At the PBEsol level, CoZnO2 [P3m1] (no spin) shows a volume of 11 Å³/atom. According to MACE-MPA-0 (machine-learned potential), CaGa2ZrO6 [R32] (remark: without LO-TO splitting) has a highest zone-center phonon frequency of 698 cm-1. At the PBEsol level, CaZrO2F2 [R3m, No. 160] shows a formation energy of -3.6 eV/atom. As measured, Ba2LaRuO6 (P-1) at ambient pressure has a volume of 15.59 Å³/atom (diffraction). According to MACE-MPA-0 (machine-learned potential), Ba2LaRuO6 [P-1] (at 5 GPa) has a volume of 16 Å³/atom. According to revPBE+D3(BJ), ordered Cs0.5Na0.5Cl [Cmcm, No. 63] has a volume of 32 Å³/atom. According to PBE, HfO2 (hafnium oxide) [Pca2_1, No. 29] (-1% [100] uniaxial strain) has a mean electron effective mass of 2.30 m_e. At the GW (G0W0 from PBE) level, HfZrO4 [P-4m2] (+3% biaxial strain in the (100) plane, other dimensions held) shows a calculated band gap of 5.8 eV. At the PBEsol level, CoPd2Si6 [Immm, No. 71] (pressurized to 2.5 GPa) shows a density of states within about 0.2 eV of the Fermi level of 0.190 states/eV per atom. When La2O3 (C-form, Ia-3) is measured, the optical gap is 5.6 eV (film, onset of strong absorption, UV absorption edge). At the HSE06@PBE level, La2O3 [P6/mmm] shows a calculated smallest direct gap of 3.468 eV. According to PBEsol, HfTiVN3 [P3m1, No. 156] has a density of states within about 0.2 eV of the Fermi level of 0.477 states/eV per atom. According to PBEsol+SOC, Yb (ytterbium) [Im-3m, No. 229] has a density of states within about 0.2 eV of the Fermi level of 2.791 states/eV per atom and a mean Fermi velocity of 0.759 10⁵ m/s. In the lab, ZrSiSe (P4/nmm) shows a bulk modulus of 80 GPa (tetragonal P4/nmm, 298 K, Birch-Murnaghan fit, B0' = 16, high-pressure synchrotron XRD). At the r2SCAN level, ZrSiSe (zirconium silicon selenide) [P4/nmm, No. 129] shows a bulk modulus of 106 GPa. At the PBE level, SnSiO4 [Cmmm] (-1% uniaxial strain along [100]) shows a longest distance from Si to its first shell of neighbours of 1.887 Å and a mean transverse strain of 0.218 %. At the r2SCAN+D3(BJ)-ATM level, TaNbO5 [P1, No. 1] (remark: doubtful) shows a mean electron effective mass of 2.28 m_e. At the PBEsol level, ordered MnS0.5Se0.5 [R-3m, No. 166] ((11-20) in-plane biaxial strain of +3.6%) (remark: not the ground state) shows a density of states within about 0.2 eV of the Fermi level of 0.581 states/eV per atom, a mean Fermi velocity of 4.683 10⁵ m/s, a spin polarisation near the Fermi level of -13.81 %, a largest spin moment on one atom of 3.855 μB, an energy relative to the unstrained cell of 15.26 meV/atom and a mean in-plane stress, positive in tension of 4.140 GPa. According to PBEsol+D3, In2GaP3 [I-4m2] (-3% biaxial strain in the (001) plane) has a lowest optical phonon at the zone centre (negative if imaginary) of 55.02 cm⁻¹.